Computed values

BaZrCu (space group P4/nmm, No. 129) was studied in DFT (PBEsol) (remark: without LO-TO splitting), where its ω_max(Γ) equals 179 cm-1.
CuAl2AsS2 (space group I-4m2) (on the lattice of CuAl2AsSe2) was studied in DFT-LDA (remark: without LO-TO splitting), where its ω_max(Γ) equals 413 cm-1.
Na2Ag3Br5 (space group C2/m, No. 12) was studied in MACE-MPA-0 (machine-learned potential) (remark: without LO-TO splitting), where its ω_max(Γ) equals 152 cm-1.
NbPt4 (space group I4/m) was studied in SevenNet-l3i5 (machine-learned potential) (remark: without LO-TO splitting), where its ω_max(Γ) equals 156 cm-1.
Within Stillinger-Weber (force field), Cd3ZnSeTe3 (space group Pmm2) (remark: without LO-TO splitting) is found to have an ω_max(Γ) of 261 cm-1.
Ta2Ti2GeSi (space group P4mm, No. 99) (applied [110]–[001] shear of +1.5%) was studied in PET-OMAD-S (machine-learned potential) (remark: without LO-TO splitting), where its ω_max(Γ) equals 394 cm-1.
Within MACE-MPA-0 (machine-learned potential), RbScMnCl6 (space group P312, No. 149) (remark: without LO-TO splitting) is found to have an ω_max(Γ) of 270 cm-1.
Within DFT (PBEsol), Mg3PtZn3Ge2 (space group P-62m, No. 189) (remark: without LO-TO splitting) is found to have an ω_max(Γ) of 233 cm-1.
rock-salt GaN (space group Fm-3m) (-1% biaxial strain in the (111) plane) was studied in PET-OMat-S+D3(BJ) (machine-learned potential) (remark: without LO-TO splitting), where its ω_max(Γ) equals 256 cm-1. In experiments on unstrained GaN (F-43m), the highest zone-centre phonon is 552 cm⁻¹.
Within r2SCAN meta-GGA, Ti2PtN (space group R-3m, No. 166) (at the lattice parameters of Ti2RhN) (remark: without LO-TO splitting) is found to have an ω_max(Γ) of 624 cm-1.
cadmium selenide (CdSe) (space group P42/mnm, No. 136) (applied [110]–[001] shear of +1.2%) was studied in bond-order (force field) (remark: without LO-TO splitting), where its ω_max(Γ) equals 242 cm-1.
Sr2BeAs2 (space group Cmc21, No. 36) (at the lattice parameters of Sr2BeP2) was studied in r2SCAN meta-GGA (remark: without LO-TO splitting), where its ω_max(Γ) equals 550 cm-1.
Within DFT (PBEsol), YIn2Ga2 (space group I4/mmm, No. 139) (remark: without LO-TO splitting) is found to have an ω_max(Γ) of 193 cm-1.
titanium monoselenide (TiSe) (space group P63/mmc, No. 194) ([0001] axis strained uniaxially by -0.5%) was studied in PBEsol+D3(BJ) (remark: without LO-TO splitting), where its ω_max(Γ) equals 296 cm-1.
LuSbSe (space group I4/mmm, No. 139) was studied in SevenNet-0 (machine-learned potential) (remark: without LO-TO splitting), where its ω_max(Γ) equals 158 cm-1.
delafossite CuInO2 (space group R-3m) (+1.5% uniaxial strain along [11-20], other dimensions held) was studied in HISS (remark: without LO-TO splitting), where its ω_max(Γ) equals 694 cm-1. In the lab, unstrained CuInO2 (3-layer polytype, R-3m) shows a highest zone-centre phonon of 678 cm⁻¹ (powder, Raman).
Within DFT (PBEsol), NbSb4 (space group C2/c) (remark: without LO-TO splitting) is found to have an ω_max(Γ) of 233 cm-1.
Within PET-OMAD-S (machine-learned potential), Sr3VPO8 (space group R3m) (at 2.5 GPa) (remark: without LO-TO splitting) is found to have an ω_max(Γ) of 1009 cm-1.
RbPtO6I (space group P312) (+1.6% biaxial strain in the (11-20) plane, other dimensions held) was studied in DFT (PBEsol) (remark: without LO-TO splitting), where its ω_max(Γ) equals 636 cm-1.
Within SOGGA, ordered In0.5Ga0.5Sb (space group P-4m2, No. 115) (applied [110]–[001] shear of +5.4%) (remark: without LO-TO splitting) is found to have an ω_max(Γ) of 210 cm-1.
Within r2SCAN meta-GGA, antiperovskite Ca3SnO (biaxial ε∥ = -0.75%, (111) plane) (remark: without LO-TO splitting) is found to have an ω_max(Γ) of 305 cm-1.
KLiZnSe2 (space group I-4m2, No. 119) was studied in PET-OMAD-S (machine-learned potential) (remark: without LO-TO splitting), where its ω_max(Γ) equals 386 cm-1.
ω-titanium ([1-100] axis strained uniaxially by +2.4%) was studied in SG4 (remark: without LO-TO splitting), where its ω_max(Γ) equals 225 cm-1.
Within GFN1-xTB (tight binding), Ti7Au (space group P4/mmm, No. 123) (remark: without LO-TO splitting) is found to have an ω_max(Γ) of 311 cm-1.
Within MACE-MPA-0 (machine-learned potential), NbOsSb (space group F-43m) (remark: without LO-TO splitting) is found to have an ω_max(Γ) of 183 cm-1.
Within PET-OMat-S+D3(BJ) (machine-learned potential), hafnium trisulfide (HfS3) (space group P21/m, No. 11) ([100] axis strained uniaxially by +2%) (remark: without LO-TO splitting) is found to have an ω_max(Γ) of 516 cm-1. In experiments on unstrained HfS3 (P21/m), the highest zone-centre phonon is 525 cm⁻¹ (Bu diatomic S-S stretch, infrared transmission).
Within DFT (PBEsol), CuNb2Sb3 (space group P-4m2, No. 115) (remark: without LO-TO splitting) is found to have an ω_max(Γ) of 229 cm-1.
CaCuGaAl2 (space group I4mm, No. 107) was studied in PET-OMat-S (machine-learned potential) (remark: without LO-TO splitting), where its ω_max(Γ) equals 286 cm-1.
ordered Hf0.25Zr0.75N (space group Pm-3m, No. 221) was studied in DFT (PBEsol) (remark: without LO-TO splitting), where its ω_max(Γ) equals 509 cm-1.
mohite (dicopper tin trisulfide) ([001] axis strained uniaxially by -1%) was studied in DFT (PBEsol) (remark: without LO-TO splitting), where its ω_max(Γ) equals 348 cm-1.
Within r2SCAN meta-GGA, Ba2IrZnN (space group P4/mmm, No. 123) (uniaxial strain ∥ [110]: +2%, transverse dimensions constant) (remark: without LO-TO splitting) is found to have an ω_max(Γ) of 786 cm-1.
NaH2I (space group Pmmn, No. 59) was studied in MACE-MPA-0 (machine-learned potential) (remark: without LO-TO splitting), where its ω_max(Γ) equals 4338 cm-1.